We ran r²SCAN+rVV10 on CdInSbTe [R3m] and found that its calculated Eg^dir (with SOC) is 0.29 eV. We ran r²SCAN+rVV10 on wurtzite cadmium telluride and found that its calculated Eg^dir (with SOC) is 0.97 eV. In the lab, CdTe (P63mc) shows a band gap of 1.47 eV (film, UV-Vis absorption). We ran r²SCAN+rVV10 on Mg3ZnTe4 [P-43m] and found that its calculated Eg^dir (with SOC) is 2.16 eV. When Bi₂TeO₆ [Cmce, No. 64] is calculated with r²SCAN, the calculated Eg^dir (with SOC) is 2.04 eV. We ran r²SCAN+rVV10 on TlPaI6 [C2/m] and found that its calculated Eg^dir (with SOC) is 1.36 eV. We ran r²SCAN on Y₆WO₁₂ [R3̄, No. 148] and found that its calculated Eg^dir (with SOC) is 3.45 eV. When beta-tin selenide is calculated with r²SCAN+rVV10, the calculated Eg^dir (with SOC) is 0.53 eV. As measured, SnSe (orthorhombic layered Pmcn, Pnma) has a smallest direct gap of 1.05 eV (300 K, polarised white-light reflection/transmission). When Rb3TlO2 [Pmmn] is calculated with r²SCAN+rVV10, the calculated Eg^dir (with SOC) is 1.22 eV. When Bi2WO6 [Aea2] is calculated with r²SCAN, the calculated Eg^dir (with SOC) is 2.51 eV. We ran r²SCAN+rVV10 on BiTe₂Br₄ [P1̄, No. 2] and found that its calculated Eg^dir (with SOC) is 1.11 eV. We ran r²SCAN on SrBi2Ta2O9 [Aea2] and found that its calculated Eg^dir (with SOC) is 2.86 eV. In experiments on SrBi2Ta2O9 (Cmc21), the band gap is 3.94 eV (photoconductivity). When PtTiTe2 [P21/c] is calculated with r²SCAN+rVV10, the calculated Eg^dir (with SOC) is 0.22 eV. When 6H-Ba₃ZnSb₂O₉ is calculated with r²SCAN, the calculated Eg^dir (with SOC) is 3.09 eV. We ran r²SCAN on MgTe₂O₅ [Pbcn, No. 60] and found that its calculated Eg^dir (with SOC) is 2.69 eV. We ran r²SCAN+rVV10 on BiS₂ (bismuth disulfide) [C2/m, No. 12] and found that its calculated Eg^dir (with SOC) is 0.94 eV. When Zn2TeSe [P-4m2] is calculated with r²SCAN+rVV10, the calculated Eg^dir (with SOC) is 1.24 eV. In experiments on ZnSe0.5Te0.5 (alloy, F-43m), the band gap is 2.3 eV. We ran r²SCAN on La₃BiO₃ [C2/m, No. 12] and found that its calculated Eg^dir (with SOC) is 0.92 eV. When Bi₄Te₃Se₃ [Cm, No. 8] is calculated with r²SCAN+rVV10, the calculated Eg^dir (with SOC) is 0.22 eV. We ran r²SCAN on Ca₂Hf₇O₁₆ [R3̄, No. 148] and found that its calculated Eg^dir (with SOC) is 4.99 eV. When Sr14Sn3As12 [R3] is calculated with r²SCAN+rVV10, the calculated Eg^dir (with SOC) is 1.21 eV. We ran r²SCAN on HgBeSe2 [I-42d] and found that its calculated Eg^dir (with SOC) is 1.29 eV. We ran r²SCAN+rVV10 on InGeIBr₄ [C2/m, No. 12] and found that its calculated Eg^dir (with SOC) is 2.44 eV. We ran r²SCAN+rVV10 on H₂TeO₄ (metatelluric acid) [P2₁/c, No. 14] and found that its calculated Eg^dir (with SOC) is 2.66 eV. When S2I2O11 [P21/c] is calculated with r²SCAN+rVV10, the calculated Eg^dir (with SOC) is 3.25 eV. We ran r²SCAN+rVV10 on K₂Pt(OH)₆ [P3̄, No. 147] and found that its calculated Eg^dir (with SOC) is 3.06 eV. When C4H4O4Pb [P21/c] is calculated with r²SCAN+rVV10, the calculated Eg^dir (with SOC) is 3.55 eV. We ran r²SCAN on Mg₂SnGeP₄ [I4̄, No. 82] and found that its calculated Eg^dir (with SOC) is 1.89 eV.